Calculated properties

Within GFN1-xTB (tight binding), zinc-blende gallium phosphide [F-43m] ([110] axis strained uniaxially by +2%) is found to have a volume per atom of 23 Å³/atom. As measured, unstrained GaP (F-43m) has a volume of 20.24 Å³/atom (diffraction).
β-diniobium nitride (-1.2% (0001) biaxial strain) was studied in revTPSS (remark: doubtful: the k-mesh, or the interpolation on it, may be too coarse), where its DOS within ~0.2 eV of E_F equals 0.363 states/eV per atom.
Sc2InN3 [Immm] was studied in LDA, where its calculated minimum direct band gap equals 1.528 eV.
epsilon-iron monosilicide was studied in PBEsol, where its frequency of the lowest Γ-point optical mode (negative values denote imaginary frequencies) equals 216.5 cm-1.
Within LDA, HfZr2O6 [P-3m1] is found to have a volume per atom of 11 Å³/atom.
NbCrRu2N4 [P3m1] was studied in PBEsol, where its magnetic moment per atom equals 0.2 μB per atom.
Ag3CdNiSe4 [P-43m] ([001] axis strained uniaxially by +1%) was studied in SCAN, where its DOS within ~0.2 eV of E_F equals 0.549 states/eV per atom, its spin polarization near E_F equals 26.80 % and its largest local spin magnetic moment μ_spin equals 0.983 μ_B.
Within PBE+D3(BJ), SnVS3Se [P3m1] is found to have a magnetic moment per atom of 0.0 μB per atom.